Calculated properties

When the (100) surface of NiCu2Al in I4/mmm (5.3 Å film) is calculated with AM05, the work function is 4.29 eV.
When the ZrScP2(110) surface in P4/mmm, No. 123 (10.5 Å thick layer) is calculated with HSE06 (remark: doubtful), the work function is 3.60 eV.
When Ru incorporated on the Ir sublattice in Ir3Ba2O9 in I23, No. 197 (substitution level 1/6) is calculated with r²SCAN, the density of states within about 0.4 eV of the Fermi level is 0.520 states/eV per atom.
When the neutral Co vacancy (next to 4 Co, 2 Nb, 4 Ru and 2 Ta) in Co5Ru4NbTa2 in Pm, No. 6 (24-atom cell, μi = μi(pure element)) is calculated with r²SCAN, the defect formation energy is 1.88 eV.
We ran RS-DDH on P incorporated on the N sublattice (site 2 of 3) in VBa2N3 in Cmce, No. 64 (substitution level 1/12) and found that its computed widest gap near the Fermi level is 2.280 eV and its computed gap between filled and empty levels is 2.280 eV.
When the K2NiF4-type dicalcium silicate(100) surface in I4/mmm, No. 139 (3.6 Å thick layer) is calculated with HSEsol, the ionization energy is 5.37 eV.
We ran GGA-PBEsol on the ZrCrCN(11-20) surface in R3m, No. 160 (9.4 Å thick layer) (remark: not the ground state; doubtful) and found that its density of states within about 0.2 eV of the Fermi level is 0.462 states/eV per atom, its spin polarisation near the Fermi level is 3.75 % and its largest spin moment on one atom is 1.627 μB.
When the neutral Sc vacancy (12-fold site) in Ga2Sc5Te in Fmmm, No. 69 (32-atom cell, μi = μi(pure element)) is calculated with LDA (remark: doubtful: it includes the strain energy of another functional's geometry), the defect formation energy is 1.90 eV.
We ran vdW-DF-cx on AuIrCa in Imma, No. 74 and found that its density of states within about 0.4 eV of the Fermi level is 0.643 states/eV per atom.
When the (110) surface of potassium hexafluoronickelate(IV) (K2NiF6) in Fm-3m, No. 225 (8.6 Å thick layer) is calculated with HISS, the computed smallest direct gap is 5.312 eV.
We ran r²SCAN+D3(BJ) on the (010) surface of Ga3AlN4 in Cm (7.9 Å film) and found that its computed smallest direct gap is 2.326 eV. When Ga3AlN4 (alloy, P63mc) is measured, the band gap is 3.95 eV (film, 106 nm, 300 K, spectroscopic ellipsometry).
We ran GW (G₀W₀@HSE06) on IrTaSi in F-43m, No. 216 and found that its computed widest gap near the Fermi level is 1.392 eV and its computed gap between filled and empty levels is 1.392 eV.
We ran mBEEF on Ag incorporated on the Pd sublattice in Sn3Pd2 in P63/mmc, No. 194 (substitution level 1/12) and found that its density of states within about 0.4 eV of the Fermi level is 0.340 states/eV per atom.
We ran r²SCAN on Zn25Fe2Se27 in Imm2 (close pair) and found that its net spin moment of the cell is 8 μB and its largest spin moment on one atom is 3.441 μB.
When a freestanding sheet of ordered GaTe0.5S0.5 in C2/m, No. 12 (2 monolayers) is calculated with LDA, the electron affinity is 4.35 eV.
We ran r²SCAN on Ga2InP2As in Pmm2, No. 25 and found that its lattice constant a is 3.998 Å, its lattice constant b is 4.006 Å and its lattice constant c is 17.09 Å.
When Ni6Pt2Co3FeV4 in C2, No. 5 is calculated with MACE-MPA-0 (machine-learned potential), the energy of formation is -0.17 eV/atom.
When Ga incorporated on the Ge sublattice in RbGeFBr2 in P21/m, No. 11 (substitution level 1/6) is calculated with r²SCAN+D3(BJ)-ATM, the net spin moment of the cell is 1 μB and the largest spin moment on one atom is 0.142 μB.
We ran MACE-MPA-0 (machine-learned potential) on MoV2Ge6 in C222, No. 21 (remark: without LO-TO splitting) and found that its top optical phonon is 260 cm-1.
We ran GGA-PBEsol on Ti2Se3 in R-3, No. 148 and found that its density of states within about 0.4 eV of the Fermi level is 0.649 states/eV per atom.
We ran DD-PBE0 on a neutral Ga-on-Ti antisite in TiGaF5 in C2/c (28-atom cell) (remark: doubtful) and found that its computed widest gap near the Fermi level is 3.526 eV.
We ran GGA-PBEsol on Sn3Pb4Se2Te5 in Cm, No. 8 and found that its lattice constant a is 7.688 Å, its lattice constant b is 4.438 Å and its lattice constant c is 25.50 Å.
We ran SCAN+rVV10 on the AuPt2Sr4(10-11) surface in R-3m, No. 166 (8.8 Å thick layer) and found that its work function is 2.71 eV.
We ran BEEF-vdW on MnSb4Se7 in C2/m, No. 12 (remark: not the ground state) and found that its largest spin moment on one atom is 4.311 μB.